[GGA-PBE] zinc blende ZnS (remark: without LO-TO splitting): highest phonon wavenumber at q = 0 (without LO–TO splitting) = 263 cm-1; vs lab value: highest zone-centre phonon 277 cm⁻¹ (Raman scattering at room temperature)
[PET-OMAD-S (machine-learned potential)] ordered Cd0.5Hg0.5S0.5Se0.5 [R3m, No. 160] (remark: without LO-TO splitting): highest phonon wavenumber at q = 0 (without LO–TO splitting) = 256 cm-1
[SevenNet-0 (machine-learned potential)] GaPO4 [I-4] (remark: without LO-TO splitting): highest phonon wavenumber at q = 0 (without LO–TO splitting) = 1002 cm-1
[GGA-PBEsol] zinc-blende InAs [F-43m], +1.5% uniaxial strain along [111] (remark: without LO-TO splitting): highest phonon wavenumber at q = 0 (without LO–TO splitting) = 206 cm-1; vs lab value: unstrained InAs (F-43m): highest zone-centre phonon 215 cm⁻¹ (polycrystal, far-infrared reflectivity)
[PBEsol+D3] antimony sulfide, two-dimensional structure (remark: without LO-TO splitting): highest phonon wavenumber at q = 0 (without LO–TO splitting) = 296 cm-1
[LDA] CdZn2SeTe2 [Cm, No. 8] (remark: without LO-TO splitting): highest phonon wavenumber at q = 0 (without LO–TO splitting) = 220 cm-1
[GGA-PBE] ε-FeSi [P213] (remark: without LO-TO splitting): highest phonon wavenumber at q = 0 (without LO–TO splitting) = 467 cm-1; vs lab value: highest zone-centre phonon 436 cm⁻¹ (cubic B20, Raman scattering)
[GGA-PBEsol] Na3Cl2F [I4/mmm] (remark: without LO-TO splitting): highest phonon wavenumber at q = 0 (without LO–TO splitting) = 285 cm-1
[GGA-PBEsol] AsCuS2 [P3m1, No. 156] (remark: without LO-TO splitting): highest phonon wavenumber at q = 0 (without LO–TO splitting) = 349 cm-1
[GGA-PBEsol] SrGeTi2O6 [P4mm, No. 99] (remark: without LO-TO splitting): highest phonon wavenumber at q = 0 (without LO–TO splitting) = 791 cm-1
[GGA-PBEsol] calcium fluoride [Fm-3m, No. 225], -3% biaxial strain in the (001) plane (remark: without LO-TO splitting): highest phonon wavenumber at q = 0 (without LO–TO splitting) = 359 cm-1; vs lab value: unstrained CaF2 (fluorite, Fm-3m): highest zone-centre phonon 320 cm⁻¹ (Raman spectroscopy)
[SevenNet-l3i5 (machine-learned potential)] BaNiWSnO6 [F-43m, No. 216] (remark: without LO-TO splitting): highest phonon wavenumber at q = 0 (without LO–TO splitting) = 800 cm-1
[GFN1-xTB (tight binding)] molybdenum diselenide, two-dimensional structure, +2.4% uniaxial strain in its plane, at right angles to a shortest lattice vector, other dimensions held (remark: without LO-TO splitting): highest phonon wavenumber at q = 0 (without LO–TO splitting) = 298 cm-1
[GFN1-xTB (tight binding)] ordered Si0.5Ge0.5 [P-6m2, No. 187] (remark: without LO-TO splitting): highest phonon wavenumber at q = 0 (without LO–TO splitting) = 435 cm-1; vs lab value: Si0.5Ge0.5 (diamond-type random alloy, Fd-3m): highest zone-centre phonon 490 cm⁻¹ (film, 300 K, Raman scattering)
[PET-OMat-S+D3(BJ) (machine-learned potential)] Cs2PbGeI6 [Fm-3m, No. 225] (remark: without LO-TO splitting): highest phonon wavenumber at q = 0 (without LO–TO splitting) = 126 cm-1
[LDA] titanium monosilicide [Cmmm, No. 65], +3.38% shear strain between [010] and [001] (remark: without LO-TO splitting): highest phonon wavenumber at q = 0 (without LO–TO splitting) = 372 cm-1
[PET-OMAD-S+D3(BJ) (machine-learned potential)] PbZn5Se3Te3 [P3m1] (remark: without LO-TO splitting): highest phonon wavenumber at q = 0 (without LO–TO splitting) = 228 cm-1
[MACE-MPA-0 (machine-learned potential)] SrCu2P2O6 [I4/mcm, No. 140] (remark: without LO-TO splitting): highest phonon wavenumber at q = 0 (without LO–TO splitting) = 984 cm-1
[GGA-PBEsol] InGaO3 II, +1% uniaxial strain along [0001] (remark: without LO-TO splitting): highest phonon wavenumber at q = 0 (without LO–TO splitting) = 636 cm-1
[MACE-MPA-0 (machine-learned potential)] CrAl2B2 [Imm2, No. 44] (remark: doubtful: it relaxed to a cell whose proportions differ from the given one's by over 8%; without LO-TO splitting): highest phonon wavenumber at q = 0 (without LO–TO splitting) = 735 cm-1
[GFN1-xTB (tight binding)] aluminium phosphide [P63/mmc, No. 194] (remark: doubtful: it relaxed to a cell whose proportions differ from the given one's by over 8%; without LO-TO splitting): highest phonon wavenumber at q = 0 (without LO–TO splitting) = 461 cm-1
[r²SCAN] 4H diamond (carbon) (remark: without LO-TO splitting): highest phonon wavenumber at q = 0 (without LO–TO splitting) = 1336 cm-1; vs lab value: C (diamond, Fd-3m): highest zone-centre phonon 1332 cm⁻¹ (single crystal, T2g, Raman)
[vdW-DF-cx] Cu2GaScO4 [P-3m1, No. 164] (remark: without LO-TO splitting): highest phonon wavenumber at q = 0 (without LO–TO splitting) = 737 cm-1
[PBE+D3(BJ)] Mo2Se3Te [P3m1], -1.5% uniaxial strain along [0001] (remark: without LO-TO splitting): highest phonon wavenumber at q = 0 (without LO–TO splitting) = 343 cm-1